First-principles data

[DFT-r2SCAN] monoclinic Ag3BrI2 in #8: calculated widest gap near the Fermi level = 1.687 eV, calculated gap between filled and empty levels = 1.687 eV
[DFT-HSE06] monoclinic O6PbSnSr2 in #14, point defect V(Sn)⁰, supercell of 40 atoms: calculated widest gap near the Fermi level = 0.759 eV, calculated gap between filled and empty levels = 0.511 eV, net spin moment of the cell = 4 μB, largest spin moment on one atom = 0.622 μB
[TM] γ-InSe in #160, point defect Ca(In) (site 1 of 2), 1 out of 14: calculated widest gap near the Fermi level = 0.583 eV, calculated gap between filled and empty levels = 0.000 eV; vs observed: undoped InSe (γ, R3m): band gap 1.29 eV
[DFT-PBEsol] triclinic N16ReSi11 in #1 (remark: doubtful): calculated widest gap near the Fermi level = 1.638 eV
[DFT-r2SCAN] monoclinic Ag4CdGe2S7 in #9, point defect Zn(Ge) (site 2 of 2), 1 out of 4: calculated widest gap near the Fermi level = 1.253 eV, calculated gap between filled and empty levels = 0.000 eV
[SCAN0] tetragonal Bi2O2Se in #139, point defect Co(Bi), 1 out of 10: calculated widest gap near the Fermi level = 1.785 eV, calculated gap between filled and empty levels = 1.785 eV, net spin moment of the cell = 2 μB, largest spin moment on one atom = 1.986 μB
[DFT-HSE06] FeVO4 in I-4m2: calculated widest gap near the Fermi level = 3.861 eV, calculated gap between filled and empty levels = 3.861 eV, largest spin moment on one atom = 3.975 μB; vs observed: FeVO4 (P-1): ordered moment 4.51 μB (for Fe, the largest of three sites, along the ellipse's major axis, at 2 K, by neutron diffraction); FeVO4 (phase I, P-1): band gap 2.1 eV
[r2SCAN+rVV10] Rb2MgFeH6 in P-3m1, neutral H vacancy, 60-atom cell: calculated widest gap near the Fermi level = 1.004 eV, calculated gap between filled and empty levels = 1.004 eV
[DFT-r2SCAN] monoclinic Pb7S3Se4 in #8, point defect As(S) (site 2 of 3), 1 out of 9: calculated widest gap near the Fermi level = 0.504 eV, calculated gap between filled and empty levels = 0.000 eV
[DFT-HSE06] monoclinic FInO4W in #12, point defect V(W)⁰, supercell of 42 atoms: calculated widest gap near the Fermi level = 2.549 eV, calculated gap between filled and empty levels = 2.549 eV, net spin moment of the cell = 6 μB, largest spin moment on one atom = 1.639 μB
[DFT-HSE06] tetragonal O4Pb3 in #135, point defect Ge(Pb) (3-fold site), 1 out of 12: calculated widest gap near the Fermi level = 1.550 eV, calculated gap between filled and empty levels = 1.550 eV; vs observed: O4Pb3 (P42/mbc): band gap 2.1 eV (n-type)
[SOGGA] orthorhombic Al4As4InP in #44, point defect Mg(Al) (site 2 of 4), 1 out of 20: calculated widest gap near the Fermi level = 1.210 eV, calculated gap between filled and empty levels = 0.000 eV
[DFT-HSE06] VAgBeO4 in I-4, #82, neutral antisite beryllium on the silver sublattice, periodic cell with 35 atoms: calculated widest gap near the Fermi level = 2.692 eV, calculated gap between filled and empty levels = 0.070 eV, net spin moment of the cell = 1 μB, largest spin moment on one atom = 0.292 μB
[DFT-r2SCAN] triclinic Pb5S4Se4Sn2Tl in #2, long dopant–dopant distance: calculated widest gap near the Fermi level = 0.258 eV, calculated gap between filled and empty levels = 0.000 eV
[DFT-HSE06] tetragonal MgNi2Sb2Ti in #122, point defect Cu(Ni), 1 out of 8: calculated widest gap near the Fermi level = 0.367 eV, calculated gap between filled and empty levels = 0.000 eV; vs observed: undoped MgNi2Sb2Ti (alloy, F-43m): band gap 0.22 eV (thermal activation of electrical conductivity)
[DFT-PBEsol] tetragonal Bi2ClGdO4 in #123, at a (001) biaxial strain of -3%: calculated widest gap near the Fermi level = 1.010 eV, calculated gap between filled and empty levels = 1.010 eV; vs observed: unstrained Bi2ClGdO4 (P4/mmm): band gap 2.34 eV (powder, diffuse reflectance)
[DFT-PBEsol] HfO2 in P42/nmc, Er substituting for Hf, 1 in 8: calculated widest gap near the Fermi level = 3.473 eV, calculated gap between filled and empty levels = 0.259 eV; vs observed: undoped HfO2 (phase not stated): band gap 5.68 eV (approximate value)
[DFT-HSE06] Ba2AgO6I in R-3, neutral Ag vacancy, 40-atom cell: calculated widest gap near the Fermi level = 2.340 eV, calculated gap between filled and empty levels = 0.000 eV
[DFT-HSE06] trigonal As2BaO8Ti in #147, point defect V(As)⁰, supercell of 36 atoms: calculated widest gap near the Fermi level = 3.140 eV, calculated gap between filled and empty levels = 3.140 eV, net spin moment of the cell = 1 μB, largest spin moment on one atom = 0.393 μB
[DD-r2SCANH] Ba2LaNbO6 in R-3: calculated widest gap near the Fermi level = 5.365 eV, calculated gap between filled and empty levels = 5.365 eV
[DFT-HSE06] tetragonal GaInP2 in #115, point defect Si(Ga) (site 3 of 3), 1 out of 8: calculated widest gap near the Fermi level = 1.330 eV, calculated gap between filled and empty levels = 0.000 eV; vs observed: GaInP2 (phase not stated): band gap 1.83 eV (p-type layer in tandem cell)
[DFT-HSE06] trigonal BaS3Sr2 in #164, point defect V(Ba)⁰, supercell of 24 atoms: calculated widest gap near the Fermi level = 3.178 eV, calculated gap between filled and empty levels = 0.000 eV, largest spin moment on one atom = 0.268 μB
[LC-ωPBE] galena (PbS), point defect Sn(Pb), 3.7% Sn doping: calculated widest gap near the Fermi level = 4.590 eV, calculated gap between filled and empty levels = 4.590 eV; vs observed: undoped PbS (Fm-3m): band gap 0.41 eV (bulk)
[DFT-PBEsol] beta-N4Si3 in #176: calculated widest gap near the Fermi level = 4.174 eV, calculated gap between filled and empty levels = 4.174 eV; vs observed: N4Si3 (amorphous): band gap 5.0 eV (298 K)